According to r²SCAN, magnesium orthosilicate [P-3m1] (remark: without LO-TO splitting) has a top zone-centre optical mode of 986 cm^-1. Measurements on Mg2SiO4 (Fd-3m) find a highest zone-centre phonon of 834 cm⁻¹ (Raman).
According to r²SCAN, Ba2SrPbSe4 [P2/m] ((001) biaxial strain, ε = +1.5%) (remark: without LO-TO splitting) has a top zone-centre optical mode of 140 cm^-1.
According to r²SCAN, CaFeF6 [R-3] (remark: without LO-TO splitting) has a top zone-centre optical mode of 589 cm^-1.
At the PET-OMat-S (machine-learned potential) level, ScGa2AlN4 [P3m1] (remark: without LO-TO splitting) shows a top zone-centre optical mode of 753 cm^-1.
According to r²SCAN+D3(BJ), Hf2ZrSSe5 [Cm] (+2% biaxial strain in the (001) plane) (remark: without LO-TO splitting) has a top zone-centre optical mode of 283 cm^-1.
At the PET-MAD-S 1.6 (machine-learned potential) level, Zn2Sn2SSe2Te [Pmm2] (remark: without LO-TO splitting) shows a top zone-centre optical mode of 205 cm^-1.
According to rev-vdW-DF2, TaSe2H [R3m] (remark: without LO-TO splitting) has a top zone-centre optical mode of 1274 cm^-1.
According to PET-OMat-S (machine-learned potential), Cd2HgSTe2 [P3m1] (remark: without LO-TO splitting) has a top zone-centre optical mode of 243 cm^-1.
At the r²SCAN level, ZnCdSe2 [Pmc2_1] (remark: without LO-TO splitting) shows a top zone-centre optical mode of 213 cm^-1.
According to GGA-PBEsol, Mo3WN4 [P-6m2] (-0.8% uniaxial strain along [11-20]) (remark: without LO-TO splitting) has a top zone-centre optical mode of 602 cm^-1.
According to PET-OMat-S (machine-learned potential), Mg4NiCu [I422] (remark: without LO-TO splitting) has a top zone-centre optical mode of 272 cm^-1.
At the HSE level, YAg5 [F-43m] (remark: without LO-TO splitting) shows a top zone-centre optical mode of 241 cm^-1.
At the SevenNet-l3i5 (machine-learned potential) level, YFe2SiP [I4mm] (remark: without LO-TO splitting) shows a top zone-centre optical mode of 409 cm^-1.
At the MACE-MPA-0+D3(BJ) (machine-learned potential) level, wakefieldite (yttrium orthovanadate) (+1.5% [001]/[100] shear strain) (remark: without LO-TO splitting) shows a top zone-centre optical mode of 881 cm^-1. In experiments on unstrained YVO4 (I41/amd), the highest zone-centre phonon is 891.1 cm⁻¹ (Raman).
At the PET-OMat-S (machine-learned potential) level, InAsS4 [I-4] (remark: without LO-TO splitting) shows a top zone-centre optical mode of 391 cm^-1.
According to GGA-PBEsol, MoCu3 [Pmmm] (remark: without LO-TO splitting) has a top zone-centre optical mode of 250 cm^-1.
According to PET-MAD-S 1.6 (machine-learned potential), Sn2PbSi [P3m1] (at a pressure of 3 GPa) (remark: without LO-TO splitting) has a top zone-centre optical mode of 451 cm^-1.
At the PET-MAD-S 1.6 (machine-learned potential) level, Ti2Rh [I4/mmm] (uniaxially strained by -3% along [001]) (remark: without LO-TO splitting) shows a top zone-centre optical mode of 343 cm^-1.
According to GGA-PBEsol, MgPtPd2 [P4/mmm] (+2% biaxial strain parallel to (001), zero out-of-plane strain) (remark: without LO-TO splitting) has a top zone-centre optical mode of 254 cm^-1.
At the GGA-PBEsol level, TiIrCu [Cmcm] (remark: without LO-TO splitting) shows a top zone-centre optical mode of 288 cm^-1.
At the LDA level, C11b Cr2Al [I4/mmm] (+1% uniaxial strain along [100]) (remark: without LO-TO splitting) shows a top zone-centre optical mode of 403 cm^-1.
According to GGA-PBEsol, Ba3La [Cmmm] (cell parameters taken from Ba3Sr) (remark: without LO-TO splitting) has a top zone-centre optical mode of 70 cm^-1.
At the PET-MAD-S 1.6 (machine-learned potential) level, Ba3PdO4 [I4/mmm] (remark: without LO-TO splitting) shows a top zone-centre optical mode of 617 cm^-1.
At the r²SCAN level, NiSi2 [Fm-3m] (+2.25% shear strain between [110] and [001]) (remark: without LO-TO splitting) shows a top zone-centre optical mode of 343 cm^-1.
At the HSE12s level, NiCu3 [Pm-3m] (cell parameters taken from NiPt3) (remark: doubtful; without LO-TO splitting) shows a top zone-centre optical mode of 151 cm^-1.
According to GGA-PBEsol, Co7Cu [Fm-3m] (remark: without LO-TO splitting) has a top zone-centre optical mode of 296 cm^-1.
According to GGA-PBEsol, PbSi2Ge3 [P3m1] (remark: without LO-TO splitting) has a top zone-centre optical mode of 369 cm^-1.
At the MACE-MPA-0 (machine-learned potential) level, ZnPdCuSn [I-4m2] (remark: without LO-TO splitting) shows a top zone-centre optical mode of 170 cm^-1.
According to SevenNet-l3i5 (machine-learned potential), Cs3Ag2Br [P4/mmm] (remark: without LO-TO splitting) has a top zone-centre optical mode of 75 cm^-1.
At the GGA-PBEsol level, Bi2TlO4F [C2/m] (remark: without LO-TO splitting) shows a top zone-centre optical mode of 465 cm^-1.
According to r²SCAN, Cs3Au2Br [Immm] (at a pressure of 3 GPa) (remark: without LO-TO splitting) has a top zone-centre optical mode of 119 cm^-1.
At the PET-OMAD-S (machine-learned potential) level, LaPd2Au [R-3m] (remark: without LO-TO splitting) shows a top zone-centre optical mode of 169 cm^-1.